First-principles data

Crystal & Symmetry & Case & Functional & Remark & Result & experiment \\
\hline
Co3NiPbSi & P3m1 & - & r2SCAN+rVV10 & - & density of states within about 0.2 eV of the Fermi level 0.684 states/eV per atom; spin polarisation near the Fermi level -54.10 %; largest spin moment on one atom 1.366 μB & - \\
Co2NiSi6 & I4/mmm & +2.4% biaxial strain in the (001) plane, other dimensions held & PBE & - & density of states within about 0.2 eV of the Fermi level 0.280 states/eV per atom; energy relative to the unstrained cell 16.45 meV/atom; mean in-plane stress, positive in tension 7.789 GPa & - \\
AsBGaSb & Pmm2 & - & RPBE & doubtful & density of states within about 0.2 eV of the Fermi level 0.049 states/eV per atom & - \\
Cu & Fm-3m & - & PBEsol & - & density of states within about 0.2 eV of the Fermi level 0.298 states/eV per atom; mean Fermi velocity 10.94 10⁵ m/s; shear modulus (Hill average) 58.54 GPa; Young's modulus (Hill average) 157.1 GPa; elastic constant C11 205.6 GPa; elastic constant C12 146.0 GPa & shear modulus = 46 GPa (fcc), Young's modulus = 120 GPa (hard drawn), C11 = 168 GPa (fcc, single crystal), C12 = 122.1 GPa (single crystal, 298 K) \\
ZrMoCN & P3m1 & +3.38% shear strain between [11-20] and [1-100] & SCAN & - & density of states within about 0.2 eV of the Fermi level 0.711 states/eV per atom; mean Fermi velocity 3.153 10⁵ m/s & - \\
AlAs3BiIn3 & R3m & - & SCAN & - & density of states within about 0.2 eV of the Fermi level 0.082 states/eV per atom & - \\
cubic perovskite F3FeK & - & - & LDA & - & density of states within about 0.2 eV of the Fermi level 0.741 states/eV per atom; spin polarisation near the Fermi level -100 %; largest spin moment on one atom 3.388 μB & ordered moment = 4.42 μB (for Fe) \\
In3Ni2Pd & Cmmm & - & LDA (VWN) & - & density of states within about 0.2 eV of the Fermi level 0.504 states/eV per atom & - \\
Cu3Pd3Sb2 & I-4m2 & - & revTPSS & - & density of states within about 0.2 eV of the Fermi level 0.498 states/eV per atom & - \\
Mn5Pd3Pt2 & P2/m & +3.6% biaxial strain in the (010) plane, other dimensions held & PBE & - & density of states within about 0.2 eV of the Fermi level 0.406 states/eV per atom; spin polarisation near the Fermi level -31.62 %; largest spin moment on one atom 4.010 μB; energy relative to the unstrained cell 35.96 meV/atom; mean in-plane stress, positive in tension 9.781 GPa & - \\
B2 AlNi & - & - & PBEsol & - & density of states within about 0.2 eV of the Fermi level 0.410 states/eV per atom; mean Fermi velocity 7.421 10⁵ m/s & - \\
Fe2PtPdNi4 & Amm2 & -1% uniaxial strain along [001] & PBEsol & - & density of states within about 0.2 eV of the Fermi level 0.834 states/eV per atom; spin polarisation near the Fermi level -61.61 %; largest spin moment on one atom 2.954 μB; energy relative to the unstrained cell 0.619 meV/atom; uniaxial stress, positive in tension -1.631 GPa & - \\
ordered Hf0.6Zr0.4N & Immm & - & MS2 & - & density of states within about 0.2 eV of the Fermi level 0.301 states/eV per atom & - \\
FeB-type BTi & - & -1.6% biaxial strain in the (001) plane & optB88-vdW & - & density of states within about 0.2 eV of the Fermi level 0.497 states/eV per atom & - \\
Co2HfSi2 & I4/mmm & - & r2SCAN & - & density of states within about 0.2 eV of the Fermi level 0.422 states/eV per atom & - \\
AlBi2O6Ti & Fm-3m & - & revTPSS & doubtful & density of states within about 0.2 eV of the Fermi level 0.323 states/eV per atom & - \\
C4TaZr3 & R-3m & - & PBEsol & - & density of states within about 0.2 eV of the Fermi level 0.249 states/eV per atom & - \\
CdI2-type Br2Fe & - & - & rev-vdW-DF2 & - & density of states within about 0.2 eV of the Fermi level 0.942 states/eV per atom; mean Fermi velocity 1.228 10⁵ m/s; spin polarisation near the Fermi level -100 %; largest spin moment on one atom 3.452 μB & ordered moment = 4.2 μB (for Fe, 4.2 K) \\
InNaO & P4/mmm & - & LDA & - & density of states within about 0.2 eV of the Fermi level 0.219 states/eV per atom; mean Fermi velocity 5.179 10⁵ m/s & - \\
anti-CdI2-type OTi2 & - & - & LDA & - & density of states within about 0.2 eV of the Fermi level 0.363 states/eV per atom; mean Fermi velocity 3.541 10⁵ m/s & - \\
PbS2V & P6_3/mmc & - & AM05 & doubtful & density of states within about 0.2 eV of the Fermi level 0.379 states/eV per atom & - \\
bcc Fe & Im-3m & - & r2SCAN & - & density of states within about 0.2 eV of the Fermi level 0.749 states/eV per atom; mean Fermi velocity 4.411 10⁵ m/s; spin polarisation near the Fermi level -67.58 %; shear modulus (Hill average) 66.24 GPa; Young's modulus (Hill average) 177.0 GPa; elastic constant C11 228.1 GPa & shear modulus = 82 GPa (α bcc), Young's modulus = 207 GPa (α, bcc, 298 K), C11 = 237 GPa (bcc, 250 K) \\
BaGe2LaZn2 & P-6m2 & - & PBE & - & density of states within about 0.2 eV of the Fermi level 0.439 states/eV per atom & - \\
BaNi2As2 & C2/m & +1.6% biaxial strain in the (001) plane & WC & - & density of states within about 0.2 eV of the Fermi level 0.708 states/eV per atom & - \\
Co6TaTi & P4/mmm & -1.5% uniaxial strain along [100] & PBEsol & - & density of states within about 0.2 eV of the Fermi level 1.123 states/eV per atom; energy relative to the unstrained cell 1.967 meV/atom; uniaxial stress, positive in tension -3.494 GPa & - \\
ZrSi3C2Ge2 & R3m & at 16 GPa & PBEsol & - & density of states within about 0.2 eV of the Fermi level 0.336 states/eV per atom & - \\
ordered Ta0.5Nb0.5C & P-6m2 & - & WC & - & density of states within about 0.2 eV of the Fermi level 0.433 states/eV per atom; mean Fermi velocity 6.211 10⁵ m/s & - \\
B2 NbRu & - & - & revPBE & - & density of states within about 0.2 eV of the Fermi level 1.632 states/eV per atom; mean Fermi velocity 3.005 10⁵ m/s & - \\
ZrTiSi2 & P21/m & - & WC & - & density of states within about 0.2 eV of the Fermi level 0.291 states/eV per atom & - \\
CuGaO2 & R3m & -3% biaxial strain in the (0001) plane & PBEsol & - & density of states within about 0.2 eV of the Fermi level 0.385 states/eV per atom; mean Fermi velocity 1.367 10⁵ m/s; energy relative to the unstrained cell 12.75 meV/atom; mean in-plane stress, positive in tension -4.707 GPa & - \\
WC-type NV & P-6m2 & - & PBE & doubtful & density of states within about 0.2 eV of the Fermi level 0.146 states/eV per atom & - \\
ordered Ge0.5SiSn0.5C & P3m1 & - & PBEsol & - & density of states within about 0.2 eV of the Fermi level 0.144 states/eV per atom & - \\